formula  symmetry  case  experimental value  theory  E_f [eV atom⁻¹]
hexagonal Zr5Pb3O  P63/mcm  -  -  PBEsol  -0.86
monoclinic PdTa2S6  C2/m  -  -  PBEsol  -0.89
orthorhombic Pt2SeBr2  Immm  -  -  r2SCAN+rVV10  -0.31
tetragonal BaAu4Ga4  I4/m  NSP calculation  -  r2SCAN  -0.47
alpha-FeSO4  Cmcm  -  formation enthalpy = -1.61 eV/atom (powder, 298.15 K, enthalpy of solution)  HSE06  -1.57
orthorhombic MgMn2Ni3Sb3  Imm2  -  -  r2SCAN  -0.39
cubic ZrNiSi  F-43m  -  -  r2SCAN  -0.88
Mn4Rh5Ge  R-3m  -  -  r2SCAN+rVV10  -0.53
NaY(CO3)2  I222  -  -  r2SCAN  -2.24
orthorhombic NiTa2S5  Cmcm  -  -  r2SCAN  -1.07
tetragonal Sc2Zr2As3S  P4/mmm  -  -  r2SCAN  -1.55
hexagonal Ti6ZnSn  P-6m2  -  -  r2SCAN  -0.21
tetragonal RbCuFeF7  I4mm  -  -  r2SCAN  -2.33
rhombohedral CsCN  R3m  -  CsCN (Pm-3m): formation enthalpy = -121 kJ/mol, or -0.418 eV/atom (298.15 K)  r2SCAN+rVV10  -0.42
cubic Tl6Mo2O9  Fm-3m  NSP calculation  -  r2SCAN  -1.41
rhombohedral TlLuMg3S5  R3m  -  -  r2SCAN+rVV10  -1.65
orthorhombic MnFe2O2F4  Pbcn  -  -  r2SCAN+U  -2.41
orthorhombic K3VO4  Pnma  NSP calculation  -  r2SCAN+U  -2.32
orthorhombic RbMnO4  Pnma  -  -  r2SCAN  -1.57
orthorhombic CsFeCl4  Cmcm  -  -  r2SCAN+U+rVV10  -1.46
alpha-Ti2O3  -  -  formation enthalpy = -367 kcal/mol, or -3.18 eV/atom (corundum)  r2SCAN+rVV10  -3.22
rhombohedral CuCo2ScO6  R3  -  -  r2SCAN+rVV10  -1.80
orthorhombic NbCoSi  Pnma  -  -  PBEsol  -0.81
monoclinic Cs2CrCl4F2  C2/m  -  -  r2SCAN+U+rVV10  -2.11
RbV3O6  P21/c  -  -  r2SCAN+U  -2.42
cubic Ag2Se  Fm-3m  -  Ag2Se (P212121): formation enthalpy = -37.67 kJ/mol  r2SCAN  -0.09
WMoO6  P-1  -  -  r2SCAN+U  -2.04
cubic CsKPd2F6  Fm-3m  -  -  r2SCAN+rVV10  -2.16
chalcopyrite LiInSe2  -  -  -  r2SCANh  -1.09
orthorhombic Rb2Te  Pbcm  -  -  r2SCAN  -1.17
orthorhombic Cs2HgSn  Cmcm  -  -  r2SCAN+rVV10  -0.36
NaSb  P212121  -  NaSb (P21/c): formation enthalpy = -66.2 kJ/mol  HSE06  -0.39